Task: estimate the LDA result for a (100) film of SrCdGeTe4 (about 13 Å thick (on the ordered crystal's own axes), with S for the outermost Te).
Answer: calculated smallest direct gap 0.724 eV

Task: estimate the optB88-vdW result for the (010) surface of BaH2 (Pnma) (4.1 Å film).
Answer: calculated smallest direct gap 2.799 eV

Task: estimate the GLLB-SC result for Zn3S2Se(11-20) (No. 156) (7.7 Å thin film).
Answer: calculated smallest direct gap 3.986 eV

Task: estimate the HSE06@PBE result for In3P2As (No. 119).
Answer: calculated smallest direct gap 0.970 eV

In experiments on bulk Si (Fd-3m), the smallest direct gap is 3.5 eV (298 K, at zone centre).
Q: What does HSEsol give for hexagonal diamond Si(10-10) (No. 194) (H-terminated 6.6 Å slab)?
A: The calculated smallest direct gap is 1.721 eV.

Task: estimate the PBEsol result for the (110) surface of Pb5SeTe4 (I4/mmm) (6.4 Å film).
Answer: calculated smallest direct gap 0.942 eV

Experimentally, Mo0.5W0.5S2 (alloy, 2H, P63/mmc) has a smallest direct gap of 1.94 eV (80 K, reflectance spectroscopy).
Task: estimate the HSE06@PBE result for WMoS4 (No. 59).
Answer: calculated smallest direct gap 1.959 eV

Task: estimate the PBEsol+D3(BJ) result for CdZnTe2 (No. 160).
Answer: calculated smallest direct gap 0.533 eV

Q: What does PBE give for the (100) surface of TaNbO5 (Pmn21) (9.6 Å film)?
A: The calculated smallest direct gap is 2.175 eV.

Task: estimate the PBE0@PBE result for Ca2Cl3Br (P-6m2).
Answer: calculated smallest direct gap 6.089 eV

Task: estimate the HSE06 result for PdAs2 (No. 15).
Answer: calculated smallest direct gap 0.909 eV

Q: What does SCAN give for the (11-20) surface of hexagonal-diamond Ge (P63/mmc) (4.0 Å film, hydrogen-capped)?
A: The calculated smallest direct gap is 3.322 eV.

Task: estimate the LDA result for the (010) surface of Al4PAs3 (Cm) (6.0 Å film).
Answer: calculated smallest direct gap 1.140 eV

Q: What does PBE give for the (101) surface of SrFe2As2 (I4/mmm) (3.8 Å film) (remark: doubtful)?
A: The calculated smallest direct gap is 0.292 eV.

Q: What does PBE+D3 give for Al4P3As (No. 160)?
A: The calculated smallest direct gap is 2.272 eV.

Q: What does PBE give for RuSe2(001) (No. 205) (8.9 Å thin film)?
A: The calculated smallest direct gap is 0.625 eV.

When bulk PbBr2 (Pnma) is measured, the band gap is 4.23 eV (from exciton spectrum).
Task: estimate the LDA result for a sheet of PbBr2 (P-3m1) (1 layer).
Answer: calculated smallest direct gap 3.003 eV

Task: estimate the optB88-vdW result for BiSbSeTe2 (No. 160).
Answer: calculated smallest direct gap 0.187 eV

Task: estimate the r2SCAN result for a (100) film of Y2O3 (about 11 Å thick, with S for the outermost O).
Answer: calculated smallest direct gap 2.680 eV

Q: What does HSE06@PBE give for a (111) thin film of CaCl2 (thickness ≈ 8 Å, F substituted for the outermost Cl)?
A: The calculated smallest direct gap is 6.675 eV.

Q: What does revPBE give for SnSi2(100) (No. 12) (H-terminated 6.2 Å slab)?
A: The calculated smallest direct gap is 1.115 eV.

Experiment gives bulk In2O3 (cubic bixbyite, Ia-3) a band gap of 2.7 eV (single crystal, photoemission).
Task: estimate the PBE+D3(BJ) result for rhombohedral In2O3(0001) (7.3 Å thin film).
Answer: calculated smallest direct gap 1.706 eV

When bulk As (orthorhombic, Cmce) is measured, the band gap is 0.3 eV (approximate, electrical gap, conductivity vs temperature).
Q: What does optB88-vdW give for a 2D sheet of As (No. 64) (2 monolayers)?
A: The calculated smallest direct gap is 0.564 eV.

Q: What does HSE06@PBE give for PbCdSSe(10-10) (No. 186) (3.6 Å thin film)?
A: The calculated smallest direct gap is 2.430 eV.